Computed values

Crystal & Space group & Case & Theory & Result & observed \\
\hline
tetragonal Li2PtCa & P4/mmm, #123 & same cell size and shape as CaPtAu2 & r²SCAN & resistivity times mean free path, ρλ (along c) 9.499 10⁻¹⁶ Ω m² & - \\
rhombohedral NbTaRb2O6 & R3m, #160 & - & r²SCAN & volume 14 Å³ per atom & - \\
hexagonal PdPtMg4Ge2 & P-6m2, #187 & - & HSE & density of states within about 0.2 eV of the Fermi level 0.181 states/eV per atom & - \\
α-tin monosulfide & Pnma, #62 & biaxial ε∥ = -1.5%, (001) plane & MACE-MPA-0 (machine-learned potential) & lowest optical phonon at the zone centre (negative if imaginary) 32.09 cm⁻¹ & - \\
rhombohedral InSc2N & R-3m, #166 & - & GGA-PBEsol & lowest optical phonon at the zone centre (negative if imaginary) 96.90 cm⁻¹; resistivity from phonons at 300 K (in the basal plane) 13.45 μΩ cm; resistivity from phonons at 300 K (along c) 44.89 μΩ cm; electron-phonon coupling constant λ 0.287; electrons' mean free path at 300 K 7.650 nm & - \\
K2AuH5 & I4mm & - & PET-OMAD-S (machine-learned potential) & volume 17 Å³ per atom & - \\
trigonal Ga3In3S3TeSe2 & P31m, #157 & - & vdW-DF3-opt1 & volume 26 Å³ per atom & - \\
cubic CoMo3 & Pm-3n, #223 & - & HSE & magnetic moment 0.7 μB per atom & - \\
trigonal selenium & - & pressure: 6 GPa & r2SCAN+rVV10 & calculated band gap 0.4 eV & Se (hexagonal (grey, metallic), P3121) at ambient pressure: band gap 1.79 eV (300 K) \\
wurtzite ZnS & P63mc & -3% uniaxial strain along [1-100] & r²SCAN & volume 19 Å³ per atom & unstrained ZnS (P63mc): volume 19.81 Å³/atom (diffraction) \\
orthorhombic Nb2HfCN2 & Immm, #71 & - & r2SCAN+SOC & volume 11 Å³ per atom & - \\
rhombohedral In4HgAs4Se & R3m, #160 & same cell size and shape as HgIn4As4S & r²SCAN & lowest optical phonon at the zone centre (negative if imaginary) 19.55 cm⁻¹ & - \\
tetragonal HgCdBe2Te4 & I-4, #82 & - & HSE & calculated smallest direct gap 1.994 eV & - \\
tetragonal Fe6SbSi & P4/mmm, #123 & - & GGA-PBEsol & volume 12 Å³ per atom & - \\
orthorhombic Hg3Sc6CdMg2 & Cmmm, #65 & same cell size and shape as Mg2CdSc6Zn3 & r²SCAN & mean distance to the nearest neighbour 2.973 Å; mean distance from the Hg site to its 8 nearest neighbours 2.974 Å & - \\
cubic CrMoV2 & F-43m, #216 & biaxial ε∥ = +1.5%, (001) plane & PET-OMat-S (machine-learned potential) & volume 14 Å³ per atom & - \\